Calculated properties

1. MnGeO3 (Fddd): r2SCAN+U maximum atomic magnetic moment μ$_{max}$ 4.15 Bohr magnetons, magnetization 0.00 T, energy advantage of parallel spin alignment over the best alternative arrangement -64.4 meV per magnetic atom; vs measured: MnGeO3 (orthopyroxene (enstatite type), Pbca): ordered moment = 4.27 μB (for Mn, 4.2 K, first Mn sublattice, neutron diffraction)
2. BiCuF$_6$ (P$\bar{3}$1c, no. 163): r2SCAN maximum atomic magnetic moment μ$_{max}$ 1.18 Bohr magnetons, magnetization 0.00 T, energy advantage of parallel spin alignment over the best alternative arrangement -35 meV per magnetic atom
3. MgFe$_2$F$_7$ (P$\bar{1}$, no. 2): r2SCAN+U maximum atomic magnetic moment μ$_{max}$ 4.06 Bohr magnetons, magnetization 0.40 T, energy advantage of parallel spin alignment over the best alternative arrangement -44 meV per magnetic atom
4. WMoF$_6$ (R$\bar{3}$, no. 148): r2SCAN+U maximum atomic magnetic moment μ$_{max}$ 1.74 Bohr magnetons, magnetization 0.00 T, energy advantage of parallel spin alignment over the best alternative arrangement -12 meV per magnetic atom
5. CsNi$_3$F$_{12}$ (P$\bar{3}$, no. 147): r2SCAN+U (remark: the magnetic order is undecided) maximum atomic magnetic moment μ$_{max}$ 2.20 Bohr magnetons, magnetization 0.15 T, energy advantage of parallel spin alignment over the best alternative arrangement 0.0 meV per magnetic atom
6. CsVMo$_2$O$_8$ (P$\bar{3}$m1, no. 164): r2SCAN (remark: the magnetic order is undecided) maximum atomic magnetic moment μ$_{max}$ 1.39 Bohr magnetons, magnetization 0.10 T
7. Na$_2$CrMoO$_4$ (P2/m, no. 10): r2SCAN+U maximum atomic magnetic moment μ$_{max}$ 2.47 Bohr magnetons, magnetization 0.00 T, energy advantage of parallel spin alignment over the best alternative arrangement -86 meV per magnetic atom
8. Sr$_2$FeO$_4$ (I4/mmm, no. 139): r2SCAN (remark: the magnetic order is undecided) maximum atomic magnetic moment μ$_{max}$ 3.12 Bohr magnetons, magnetization 0.49 T, absolute value of the spin polarization at E$_F$ 35 %, energy advantage of parallel spin alignment over the best alternative arrangement 2 meV per magnetic atom; vs measured: ordered moment = 3.5 μB (for Fe, the largest in a cycloid that falls to 1.9 μB, at 1.8 K, by neutron diffraction, on a powder)
9. CaVP2Se6 (P-1): r2SCAN+rVV10 maximum atomic magnetic moment μ$_{max}$ 2.34 Bohr magnetons, magnetization 0.00 T, energy advantage of parallel spin alignment over the best alternative arrangement -109 meV per magnetic atom
10. vanadium oxydibromide (VOBr$_2$) (Imm2, no. 44): PBE maximum atomic magnetic moment μ$_{max}$ 0.64 Bohr magnetons, magnetization 0.00 T, energy advantage of parallel spin alignment over the best alternative arrangement -15 meV per magnetic atom
11. MnIr3 (P63/mmc): r2SCAN maximum atomic magnetic moment μ$_{max}$ 3.32 Bohr magnetons, magnetization 0.00 T, absolute value of the spin polarization at E$_F$ 0.0 %, energy advantage of parallel spin alignment over the best alternative arrangement -98 meV per magnetic atom
12. EuCo$_2$Al$_9$ (P6/mmm, no. 191): r2SCAN maximum atomic magnetic moment μ$_{max}$ 6.92 Bohr magnetons, magnetization 0.40 T, absolute value of the spin polarization at E$_F$ 23 %, energy advantage of parallel spin alignment over the best alternative arrangement 0.0 meV per magnetic atom
13. La$_2$CoAl$_2$O$_7$ (P$\bar{4}$2$_1$m, no. 113): r2SCAN+U maximum atomic magnetic moment μ$_{max}$ 2.48 Bohr magnetons, magnetization 0.00 T, energy advantage of parallel spin alignment over the best alternative arrangement -2 meV per magnetic atom
14. K$_3$Fe$_4$Cl$_{12}$ (P1, no. 1): r2SCAN+U+rVV10 maximum atomic magnetic moment μ$_{max}$ 4.01 Bohr magnetons, magnetization 0.03 T, energy advantage of parallel spin alignment over the best alternative arrangement -76 meV per magnetic atom
15. potassium tetrafluoromanganate(III) (KMnF$_4$) (I$\bar{4}$, no. 82): PBE maximum atomic magnetic moment μ$_{max}$ 3.15 Bohr magnetons, magnetization 0.45 T, energy advantage of parallel spin alignment over the best alternative arrangement 13 meV per magnetic atom; vs measured: KMnF4 (P21/c): ordered moment = 3.06 μB (for Mn, low temperature, neutron diffraction)
16. GdMgPd (P$\bar{6}$2m, no. 189): r2SCAN maximum atomic magnetic moment μ$_{max}$ 7.19 Bohr magnetons, magnetization 1.35 T, absolute value of the spin polarization at E$_F$ 19 %